Computed values

With DFT-HSE06, we obtain for CsNaIn₂Br₄ (P2/m) a computed band gap of 2.78 eV.
With DFT-PBEsol, we obtain for cesium aluminum molybdate (P3̄m1) a mean atomic volume of 18.0 Å^3/atom. Experimentally, it has a volume of 17.87 Å³/atom (diffraction).
Calculations on K2AcSbTe4 (P2/m) with PET-OMat-S (machine-learned potential) yield a ΔEf of -1.00 eV per atom.
Calculations on SnPtS₄ (P3̄m1) (at p = 2 GPa) with PBE0 yield a computed minimum direct energy gap of 2.772 eV.
With DFT-r2SCAN, we obtain for SrZrSO₆ (P312) (under +1.2% shear between [112̄0] and [0001]) an average nearest-neighbor distance of 1.820 Å, a shortest Zr–neighbor distance in the first coordination shell of 2.087 Å and a maximum distance from Zr to its first-shell neighbors of 2.089 Å.
With r2SCAN-L, we obtain for Ta₂NbMo₃ (P4/mmm) a ΔEf of -0.17 eV per atom.
With DFT-HSE06, we obtain for NaAgIn₂S₂Te₂ (C2) a lowest Γ-point phonon frequency excluding acoustic modes (imaginary reported as negative) of 35.84 1/cm.
Calculations on Sc₃Ru₂Cd (P4/mmm) with DFT-PBEsol yield a mean atomic volume of 17.7 Å^3/atom.
With DFT-r2SCAN, we obtain for AgAlB₄ (Immm) a DOS within ~0.2 eV of EF of 0.174 states/eV per atom, a free-carrier plasma energy averaged over all directions of 6.727 eV and a product of resistivity and electron mean free path, averaged over directions of 10.92 10⁻¹⁶ Ω m².
With DFT-HSE06, we obtain for Hf₅Pd₃ (P4/mmm) an elastic constant C33 of 175.9 GPa, an elastic constant C44 of 51.35 GPa, a Poisson's ratio from the Hill-averaged bulk and shear moduli of 0.337, a polycrystalline longitudinal sound velocity of 4.005 km s⁻¹, a polycrystalline shear wave velocity of 1.988 km s⁻¹ and a Debye characteristic temperature from elastic data of 247.6 K.
With optB86b-vdW, we obtain for AuI (Cmme) a lowest Γ-point phonon frequency excluding acoustic modes (imaginary reported as negative) of 28.78 1/cm.
Calculations on MgIn2SnAs4 (I-42m) (+1.5% biaxial strain in the (001) plane, other dimensions held) with DFT-PBEsol yield a computed band gap of 0.00 eV.
With DFT-HSE06, we obtain for Cd₂AgGaTe₄ (I4̄2m) a computed band gap of 1.34 eV.
With vdW-DF-cx, we obtain for MgWSe₄ (C2/c) a ΔEf of -0.47 eV per atom.
Calculations on Pb₆CdSe₇ (I4/mmm) with DFT-PBEsol yield an elastic constant C13 of 14.60 GPa, an elastic constant C33 of 132.8 GPa, an elastic constant C44 of 15.19 GPa, a Poisson's ratio from the Hill-averaged bulk and shear moduli of 0.276, a polycrystalline longitudinal sound velocity of 3.318 km s⁻¹ and a polycrystalline shear wave velocity of 1.845 km s⁻¹.
Calculations on rhombohedral aluminium carbide with DFT-PBEsol yield a mean atomic volume of 11.5 Å^3/atom. As measured, it has a volume of 11.42 Å³/atom (diffraction).
Calculations on In₃Te₄ (R3̄m) (-0.75% uniaxial strain parallel to [11̄00]) with rev-vdW-DF2 yield a computed band gap of 0.00 eV.
Calculations on Ti6InBi (P-6m2) with r2SCAN+SOC yield a mean atomic volume of 18.2 Å^3/atom.
Calculations on rhombohedral indium zinc sulfide ((0001) in-plane biaxial strain of +1.5%, no out-of-plane cell relaxation) with HSE06+D3 (remark: without LO-TO splitting) yield a highest optical phonon frequency at Γ of 374 1/cm.
With DFT-r2SCAN, we obtain for MgYCu₂Ga₂ (P3̄m1) (fixed MgYIr₂Ga₂ cell) an intrinsic resistivity at 300 K of 20.4 uOhm cm.
With rVV10, we obtain for MgHfZnGa (Pmmm) a DOS within ~0.2 eV of EF of 0.351 states/eV per atom and an average Fermi velocity of 6.249 10⁵ m/s.
Calculations on copper metasilicate (Pmma) with HSE06+D3(BJ) (remark: not the ground state) yield a mean atomic volume of 11.2 Å^3/atom. Measurements on CuSiO3 (R-3) find a volume of 15.50 Å³/atom (diffraction).
Calculations on YCo₃B₂ (P6/mmm) (at p = 5 GPa) with TM yield a DOS within ~0.2 eV of EF of 0.530 states/eV per atom.
With DFT (LDA), we obtain for MoTaSe4 (P-6m2) a DOS within ~0.2 eV of EF of 0.455 states/eV per atom.
With WC, we obtain for PdPtAg10 (C2/m) a DOS within ~0.4 eV of EF of 0.280 states/eV per atom.
Calculations on Y₂ZrAl₆ (P6/mmm) with DFT-PBEsol yield a compression modulus of 91 GPa.
Calculations on Sn₃As₂Se₆ (P3̄) with DFT-r2SCAN yield a ΔEf of -0.23 eV per atom.
Calculations on CrZnAl₂ (I4̄m2) (fixed WZnAl₂ cell) with HISS yield a lowest Γ-point phonon frequency excluding acoustic modes (imaginary reported as negative) of 168.7 1/cm.
With DFT-r2SCAN, we obtain for Y₂S₂Se (Immm) (under +6.75% shear between [010] and [100]) a computed minimum direct energy gap of 2.547 eV.
With DFT-PBEsol, we obtain for ScGa₂AlO₆ (R3̄) (remark: doubtful) a mh* (harmonic average over directions) of 2.382 m_e.
With DFT-PBEsol, we obtain for TiW₂Nb₃C₃ (R3) (remark: without LO-TO splitting) a highest optical phonon frequency at Γ of 696 1/cm.
Calculations on WTa2 (P-1) with DFT-PBEsol yield a lowest Γ-point phonon frequency excluding acoustic modes (imaginary reported as negative) of 105.5 1/cm.